Formula & Symmetry & Case & Theory & Remark & Result & experiment \\
\hline
chalcopyrite As2CdGe & I-42d, tetragonal & Sr_{Cd} defect, 1 of 8 replaced & HSE12s & - & calculated width of the largest electronic gap close to E_F 0.526 eV; calculated energy gap between occupied and unoccupied states 0.526 eV & undoped As2CdGe (I-42d): band gap 0.56 eV (295 K, infrared transmission) \\
O3SnSr & Imma, orthorhombic & - & r²SCAN+D3(BJ)-ATM & - & calculated width of the largest electronic gap close to E_F 2.630 eV; calculated energy gap between occupied and unoccupied states 2.630 eV & O3SnSr (Pnma): band gap 3.93 eV \\
Cd2S3SeZn2 & R3m, rhombohedral & - & DFT-HSE06 & - & calculated width of the largest electronic gap close to E_F 2.224 eV; calculated energy gap between occupied and unoccupied states 2.224 eV & - \\
Br3CaSbSr2 & P4/mmm, tetragonal & V_{Ca}^{0} defect, 28 atoms/cell & DD-RSH-CAM & - & calculated width of the largest electronic gap close to E_F 1.997 eV; max. atomic spin moment m_s 0.431 μ_B & - \\
famatinite-type In0.75Ga0.25As & I-42m, tetragonal & - & HSEsol & - & calculated width of the largest electronic gap close to E_F 0.437 eV; calculated energy gap between occupied and unoccupied states 0.437 eV & In0.75Ga0.25As (alloy, F-43m): band gap 0.57 eV (12 K, band-to-band photoluminescence peak) \\
Al2Ga4N5P & Cm, monoclinic & - & DFT-r2SCAN & - & calculated width of the largest electronic gap close to E_F 0.396 eV; calculated energy gap between occupied and unoccupied states 0.396 eV & - \\
HfMgO6Y2 & P21/c, monoclinic & F_{O} defect (site 3 of 3), 1 of 24 replaced & r²SCAN+D3(BJ)-ATM & - & calculated width of the largest electronic gap close to E_F 4.547 eV; calculated energy gap between occupied and unoccupied states 0.888 eV & - \\
F6NiPd & R-3, rhombohedral & - & DD-RSH-CAM & - & calculated width of the largest electronic gap close to E_F 4.477 eV; calculated energy gap between occupied and unoccupied states 4.477 eV; max. atomic spin moment m_s 1.855 μ_B & - \\
FePS & P21/c & Os substituting for Fe, 1 in 12 & SG4 & doubtful: the cell isn't fully relaxed & calculated width of the largest electronic gap close to E_F 0.614 eV; calculated energy gap between occupied and unoccupied states 0.614 eV & undoped FePS (arsenopyrite type, P21/c): band gap 0.25 eV (ceramic, thermal gap, from resistivity above 500 K, resistivity vs temperature) \\
AlLaSe3 & C2/m, monoclinic & As_{Se} defect (next to 2 Al), 1 of 18 replaced & DSH & doubtful & calculated width of the largest electronic gap close to E_F 1.307 eV & - \\
ScAlO3 perovskite & Pnma & Ge substituting for Al, 12.5% Ge & DD-r²SCANH & - & calculated width of the largest electronic gap close to E_F 4.748 eV; calculated energy gap between occupied and unoccupied states 2.210 eV; total spin magnetic moment of the cell 1 μ_B; max. atomic spin moment m_s 0.313 μ_B & - \\
hexagonal GaO3Y & P63cm, hexagonal & - & mTASK & - & calculated width of the largest electronic gap close to E_F 4.968 eV; calculated energy gap between occupied and unoccupied states 4.968 eV & - \\
ordered Ga0.6Al0.4Sb & C2, monoclinic & B_{Al} defect, 1 of 8 replaced & DFT-PBEsol & - & calculated width of the largest electronic gap close to E_F 0.537 eV; calculated energy gap between occupied and unoccupied states 0.537 eV & Ga0.6Al0.4Sb (alloy, F-43m): band gap 1.16 eV (300 K, cast ingot, p-type 8.6e17 to 2.8e18 cm-3, optical) \\
Au2Ba4O8Sr & I4/mmm, tetragonal & Sr_{i}^{0} defect, 30 atoms/cell & DFT-HSE06 & - & calculated width of the largest electronic gap close to E_F 1.047 eV; calculated energy gap between occupied and unoccupied states 0.939 eV; total spin magnetic moment of the cell 2 μ_B; max. atomic spin moment m_s 0.473 μ_B & - \\
InAl2Sb3 & Cc & Ge substituting for In, 1 in 6 & DFT-HSE06 & - & calculated width of the largest electronic gap close to E_F 0.717 eV; calculated energy gap between occupied and unoccupied states 0.000 eV & - \\
SSeW & P-6m2, hexagonal & - & HSE06+D3(BJ) & - & calculated width of the largest electronic gap close to E_F 1.233 eV; calculated energy gap between occupied and unoccupied states 1.233 eV & SSeW (P3m1): optical gap 1.84 eV (film, 1 layer, photoluminescence band centre) \\
ordered InAs0.75Sb0.25 & P1, triclinic & As_{Sb}^{0} defect, 32 atoms/cell & B3LYP & doubtful: the k-mesh, or the interpolation on it, may be too coarse & calculated width of the largest electronic gap close to E_F 0.553 eV; calculated energy gap between occupied and unoccupied states 0.553 eV & - \\
ordered InP0.5As0.5 & Cm, monoclinic & - & MVS & - & calculated width of the largest electronic gap close to E_F 1.536 eV; calculated energy gap between occupied and unoccupied states 1.536 eV & - \\
Ru3Si2Ta2 & R3m, rhombohedral & - & BLYP & - & calculated width of the largest electronic gap close to E_F 0.261 eV; calculated energy gap between occupied and unoccupied states 0.261 eV & - \\
β-SeO2 & Pmc21 & Sn substituting for Se (site 1 of 2), 1 in 16 & HISS & - & calculated width of the largest electronic gap close to E_F 4.885 eV; calculated energy gap between occupied and unoccupied states 4.885 eV & - \\
Cd2Mg2Te5Zn & I-4m2, tetragonal & In_{Cd} defect, 25% In substitution & DFT-HSE06 & doubtful: a missing or small moment may come from starting with too little spin, or none & calculated width of the largest electronic gap close to E_F 1.472 eV; total spin magnetic moment of the cell 0.000 μ_B; max. atomic spin moment m_s 0.000 μ_B & - \\
Bi2CuO4 & P4/ncc, tetragonal & - & PBE0 & not the ground state & calculated width of the largest electronic gap close to E_F 3.239 eV; calculated energy gap between occupied and unoccupied states 3.239 eV; max. atomic spin moment m_s 0.712 μ_B & band gap 1.72 eV (JCPDS 84-1969 phase, powder, UV-vis diffuse reflectance), ordered moment 0.93 μB (for Cu, 1.5 K, neutron powder diffraction) \\
BiTaO4 & P-1 & As substituting for Ta (site 2 of 2), 12.5% As & HSE12s & - & calculated width of the largest electronic gap close to E_F 4.467 eV; calculated energy gap between occupied and unoccupied states 4.467 eV & undoped BiTaO4 (P-1): band gap 2.77 eV (powder, UV-visible diffuse reflectance) \\
Cs4KCuO2Se & P4/mmm & neutral Cs-on-K antisite, 36-atom cell & DFT-HSE06 & - & calculated width of the largest electronic gap close to E_F 2.100 eV; calculated energy gap between occupied and unoccupied states 2.100 eV & - \\